Simulation summary

[MACE-MPA-0 (machine-learned potential)] Sn₃Ge₅C₂ in Imm2, No. 44, (001) plane strained biaxially by -3%: average volume per atom = 20.9 A^3/atom
[rev-vdW-DF2] BPS₄ in I222, No. 23, (001) plane strained biaxially by +1.2%: average volume per atom = 21.6 A^3/atom; vs experiment: unstrained BPS4 (I222): volume 22.15 Å³/atom (diffraction)
[PBE] TaHf₂Y in Pmm2, No. 25, (001) plane strained biaxially by -2.4%: average volume per atom = 22.5 A^3/atom
[PBEsol] Sr₃Si₂Sb₄ in C2/c, No. 15: average volume per atom = 31.6 A^3/atom
[SCAN] Pb4SSe3 in P-6m2: average volume per atom = 34.7 A^3/atom
[LDA] LiI in Fm-3m, No. 225, under an applied pressure of 4 GPa: average volume per atom = 21.7 A^3/atom; vs experiment: LiI (Fm-3m) at ambient pressure: volume 27.00 Å³/atom (diffraction)
[PET-OMat-S+D3(BJ) (machine-learned potential)] willemite-II Si₃N₄: average volume per atom = 9.6 A^3/atom; vs experiment: Si3N4 (P63/m): volume 10.40 Å³/atom (295 K, diffraction)
[PBEsol] ZnCd2F2Br4 in I4/mmm: average volume per atom = 29.1 A^3/atom
[PET-OMAD-S (machine-learned potential)] WP in I41md: average volume per atom = 14.3 A^3/atom; vs experiment: WP (Pnma): volume 14.39 Å³/atom (diffraction)
[MACE-MPA-0 (machine-learned potential)] TiHfO₄ in Pc, No. 7: average volume per atom = 10.9 A^3/atom
[r2SCAN] Mg4ZnCdO6 in Pm: average volume per atom = 10.0 A^3/atom
[PBE] NiRuGeSi in Pm, No. 6, (001) plane strained biaxially by -3%: average volume per atom = 13.2 A^3/atom
[PBE] In₄Ni₁₀Mn₅Sb in R-3m, No. 166: average volume per atom = 13.8 A^3/atom
[PBE] CoPtNi2Si4 in P21/m, +1.6% biaxial strain in the (001) plane: average volume per atom = 13.1 A^3/atom
[PBE] CaMnS3 in P63mc: average volume per atom = 20.5 A^3/atom
[r2SCAN] MoWN₂ in P3m1, No. 156: average volume per atom = 10.1 A^3/atom
[rev-vdW-DF2] ScGe₂SbS₅ in P3m1, No. 156: average volume per atom = 21.4 A^3/atom
[PET-OMat-S (machine-learned potential)] AlGaNSb in P3m1, No. 156: average volume per atom = 18.5 A^3/atom
[LDA] GaInTe₂ in P-6m2, No. 187: average volume per atom = 30.8 A^3/atom
[r2SCAN+rVV10] InN in F-43m: average volume per atom = 15.5 A^3/atom; vs experiment: InN (P63mc): volume 15.39 Å³/atom (diffraction)
[PBEsol] Bi₄Au₂YNd in P4mm, No. 99: average volume per atom = 25.6 A^3/atom
[PBEsol] AgY₂KO₄ in C2/m, No. 12, (010) plane strained biaxially by -0.8%: average volume per atom = 14.7 A^3/atom
[PET-OMat-S (machine-learned potential)] Zn3InAlO6 in R3m, +2% biaxial strain in the (0001) plane: average volume per atom = 12.2 A^3/atom
[SevenNet-l3i5 (machine-learned potential)] Ge₃SSeTe in P3m1, No. 156 (remark: doubtful: it relaxed to a cell whose proportions differ from the given one's by over 8%): average volume per atom = 24.8 A^3/atom
[PET-OMat-S (machine-learned potential)] MoLaTlO₅ in P4/nmm, No. 129, under an applied pressure of 3 GPa: average volume per atom = 16.8 A^3/atom
[SevenNet-l3i5 (machine-learned potential)] Hf3SnO8 in C2/c: average volume per atom = 11.5 A^3/atom
[PW91] zinc blende SiGe in F-43m, No. 216: average volume per atom = 22.1 A^3/atom
[PET-OMat-S (machine-learned potential)] Sn₃MgO₄ in Pm, No. 6: average volume per atom = 20.3 A^3/atom
[rev-vdW-DF2] CrSBr in Pmmn, No. 59, AFM stacking of FM (110) layers: average volume per atom = 21.6 A^3/atom
[LDA] Ga₅Pb₃ in C222, No. 21: average volume per atom = 22.3 A^3/atom
[SevenNet-l3i5 (machine-learned potential)] Zn₂MnLa in P4/mmm, No. 123, (001) plane strained biaxially by -2.25%: average volume per atom = 18.8 A^3/atom
[PBE+D3(BJ)] Ga₂SeS in P6₃mc, No. 186, uniaxial strain ∥ [1-100]: -1%: average volume per atom = 22.9 A^3/atom